Compound; Space group; System; lab value; Method; Result
CoZnCr4O8; F-43m; -; -; rigid-ion Morse (force field); "Voigt–Reuss–Hill shear modulus 76.66 GPa; VRH-averaged elastic modulus E 202.5 GPa; elastic stiffness constant C11 262.0 GPa; elastic stiffness constant C12 151.3 GPa; elastic stiffness constant C44 95.35 GPa; VRH Poisson's ratio 0.321"
Ag5NiSn2; Pm; -; -; SevenNet-0 (machine-learned potential); "Voigt–Reuss–Hill shear modulus 8.90 GPa; VRH-averaged elastic modulus E 25.73 GPa; VRH Poisson's ratio 0.445; polycrystalline longitudinal sound velocity 3.082 km/s; transverse elastic wave velocity in the polycrystal 0.971 km/s; θD^el 124.8 K"
anti-Ruddlesden-Popper Ca4P2O; -; fixed Ca4As2O cell; -; PBEsol; "Voigt–Reuss–Hill shear modulus 42.20 GPa; VRH-averaged elastic modulus E 100.6 GPa; elastic stiffness constant C11 128.4 GPa; elastic stiffness constant C12 16.06 GPa; elastic stiffness constant C13 24.60 GPa"
Au; Fm-3m; -; shear modulus = 27 GPa (approximate value), Young's modulus = 79 GPa, C11 = 192.44 GPa (single crystal, 296.5 K), C12 = 157 GPa (fcc), C44 = 42 GPa (fcc), Poisson's ratio = 0.44 (293 K); MACE-MPA-0 (machine-learned potential); "Voigt–Reuss–Hill shear modulus 19.48 GPa; VRH-averaged elastic modulus E 55.75 GPa; elastic stiffness constant C11 150.9 GPa; elastic stiffness constant C12 127.2 GPa; elastic stiffness constant C44 27.16 GPa; VRH Poisson's ratio 0.431"
Na2SnO2; P2_12_12_1; -; -; SevenNet-l3i5+D3(BJ) (machine-learned potential); "Voigt–Reuss–Hill shear modulus 23.05 GPa; VRH-averaged elastic modulus E 56.56 GPa; VRH Poisson's ratio 0.227; polycrystalline longitudinal sound velocity 4.020 km/s; transverse elastic wave velocity in the polycrystal 2.389 km/s; θD^el 311.4 K"
ordered InGa0.5Al0.5S3; P-6m2; -; -; SevenNet-0 (machine-learned potential); "Voigt–Reuss–Hill shear modulus 19.61 GPa; VRH-averaged elastic modulus E 53.90 GPa; elastic stiffness constant C11 92.54 GPa; elastic stiffness constant C12 71.64 GPa; elastic stiffness constant C13 52.11 GPa; elastic stiffness constant C33 108.0 GPa"
zinc-blende CdTe; -; -; shear modulus = 13.9 GPa (polycrystal), Young's modulus = 37.3 GPa, C11 = 53.3 GPa (cubic, single crystal, 300 K, ultrasonic or resonance frequency), C12 = 36.5 GPa (single crystal, 293 K, ultrasonic), C44 = 19.9 GPa (cubic, single crystal), Poisson's ratio = 0.4; CHGNet 0.3.0 (machine-learned potential); "Voigt–Reuss–Hill shear modulus 2.33 GPa; VRH-averaged elastic modulus E 6.79 GPa; elastic stiffness constant C11 29.31 GPa; elastic stiffness constant C12 26.11 GPa; elastic stiffness constant C44 2.99 GPa; VRH Poisson's ratio 0.458"
ScGa3O6; P-3m1; -; -; MACE-MPA-0 (machine-learned potential); "Voigt–Reuss–Hill shear modulus 75.52 GPa; VRH-averaged elastic modulus E 197.9 GPa; elastic stiffness constant C11 275.2 GPa; elastic stiffness constant C12 160.4 GPa; elastic stiffness constant C13 110.2 GPa; elastic stiffness constant C33 258.7 GPa"